hexagonal WO3 (P6/mmm) by GLLB-SC => calculated direct gap Eg,dir 2.862 eV; vs observed: WO3 (P21/c): smallest direct gap 3.5 eV (direct optical gap, photoelectrochemical)
monoclinic Sr3MoS6 (strontium molybdenum sulfide) (P2_1/c) by r²SCAN => calculated direct gap Eg,dir 0.296 eV
monoclinic C20H12N4S4 (C2/c), under 1 GPa by DD-RSH-CAM => calculated direct gap Eg,dir 2.417 eV
triclinic C9H9NO2 (P-1), +2.4% equibiaxial strain in (001) by DD-RSH-CAM => calculated direct gap Eg,dir 5.820 eV
RbKH2S2O6 (P1), +3% uniaxial strain along [001], other dimensions held by GGA-PBEsol => calculated direct gap Eg,dir 4.864 eV
trigonal AlB5N6 (P3m1), -3.6% equibiaxial strain in (10-10) by PBE0@PBE => calculated direct gap Eg,dir 7.078 eV
YNbO4 (P-4m2) by evGW0@r2SCAN => calculated direct gap Eg,dir 3.436 eV; vs observed: YNbO4 (C2/c): optical gap 4.4 eV (at an unstated temperature, from Tauc plots of transmittance, on a single crystal)
Cd5OTe4 (I-4m2) by OFR2 => calculated direct gap Eg,dir 0.574 eV
chalcopyrite AgAlS2, applied [110]–[001] shear of +4.5% by evGW0@r2SCAN => calculated direct gap Eg,dir 3.395 eV; vs observed: unstrained AgAlS2 (chalcopyrite, I-42d): band gap 3.13 eV
monoclinic BiO2 (bismuth oxide) (C2/c), +3% (001) biaxial strain, out-of-plane dimension fixed by evGW0@r2SCAN => calculated direct gap Eg,dir 2.198 eV; vs observed: unstrained BiO2 (C2/c): band gap 2.0 eV (powder)
monoclinic Rb2Ag2HfTe4 (rubidium silver hafnium telluride) (C2/m) by HSE => calculated direct gap Eg,dir 0.476 eV
hexagonal WS2 (tungsten sulfide) (P-6m2) by HSE06+D3 => calculated direct gap Eg,dir 2.407 eV, hole effective mass (harmonic mean over directions) 0.811 mₑ; vs observed: WS2 (P63/mmc): smallest direct gap 1.98 eV (300 K, A exciton transition energy, exciton binding not added); WS2 (single layer, P63/mmc): hole mass 0.4 m_e (monolayer, film, 110 K, ARPES)
B2Al3N4P (I-4m2) by GW (G0W0 from HSE06) => calculated direct gap Eg,dir 2.628 eV
monoclinic Rb2Ga2As2O (C2/m) by HSE => calculated direct gap Eg,dir 1.896 eV, 50th-percentile optical transition energy 5.272 eV
trigonal MoCl6 (molybdenum chloride) (P-31m), under 0.5 GPa by GW (G0W0 from r2SCAN) => calculated direct gap Eg,dir 2.516 eV
C2H5F6N2Bi (P21/c), on the lattice of C2H5F6N2Sb by LDA => calculated direct gap Eg,dir 2.191 eV
chalcopyrite LiInTe2 (I-42d) by r2SCAN+D3(BJ)-ATM => calculated direct gap Eg,dir 1.962 eV; vs observed: band gap 1.46 eV (chalcopyrite)
orthorhombic InAl4AsSb4 (Imm2) by B3LYP => calculated direct gap Eg,dir 1.902 eV
rhombohedral Sr3Sb2O8 (R-3m) by evGW0@PBEsol => calculated direct gap Eg,dir 5.182 eV
tetragonal ZrO2 (zirconium oxide) (P4_2/nmc) by HSE06@PBE => calculated direct gap Eg,dir 6.191 eV; vs observed: ZrO2 (tetragonal, P42/nmc): smallest direct gap 5.87 eV (film, nanostructure, 5 nm layers in Al2O3 nanolaminate, Al2O3 absorption subtracted, optical transmission and reflection)
tetragonal Pb3Zn2S5 (lead zinc sulfide) (I4/mmm) by HSE => calculated direct gap Eg,dir 1.204 eV, hole effective mass (harmonic mean over directions) 0.354 mₑ
monoclinic La4PdO7 (lanthanum palladium oxide) (C2/m), +0.5% strain applied along the [001] axis by GGA-PBEsol => calculated direct gap Eg,dir 0.832 eV
triclinic C18H4Cl4As4S4 (P-1), -3% strain applied along the [001] axis by HSE06+D3(BJ) => calculated direct gap Eg,dir 1.475 eV
rhombohedral Ag3AuS2 (silver gold sulfide) (R32) by r²SCAN => calculated direct gap Eg,dir 1.742 eV
ST12 C by HSE => calculated direct gap Eg,dir 6.882 eV; vs observed: C (diamond, Fd-3m): smallest direct gap 7.5 eV (approximate)
orthorhombic Nb2WHfO8 (niobium tungsten hafnium oxide) (Cmmm) by HSE (remark: doubtful) => calculated direct gap Eg,dir 0.682 eV
AlSiSb (P3m1), +3% biaxial strain in the (11-20) plane, other dimensions held by SCAN (remark: doubtful: the gap is so narrow that the bands may be crossed or inverted) => calculated direct gap Eg,dir 0.103 eV
monoclinic C2H8FN4O4P (Cc) by HSE06+D3(BJ) => calculated direct gap Eg,dir 6.672 eV
Cd2Zn3Se3Te2 (R3m) by evGW@r2SCAN => calculated direct gap Eg,dir 1.171 eV
orthorhombic Au2CdSiSe2Te2 (Fmm2) by HSE => calculated direct gap Eg,dir 0.325 eV
tetragonal PbGe4SiN8 (I-4), uniaxial strain ∥ [001]: +1.6%, transverse dimensions constant by HSE => calculated direct gap Eg,dir 2.644 eV, strain energy 2.395 meV per atom, uniaxial stress (+ tensile, − compressive) 4.399 GPa
orthorhombic In2Ga3P5 (indium gallium phosphide) (Imm2), +0.8% equibiaxial strain in (100) by HSE => calculated direct gap Eg,dir 1.772 eV, hole effective mass (harmonic mean over directions) 0.243 mₑ, strain energy 1.518 meV per atom, average in-plane normal stress (+ tensile, − compressive) 1.346 GPa; vs observed: Ga0.6In0.4P (alloy, F-43m): optical gap 1.85 eV (approximate, 3.5-4 nm film made by ion implantation on GaP(111), optical absorption)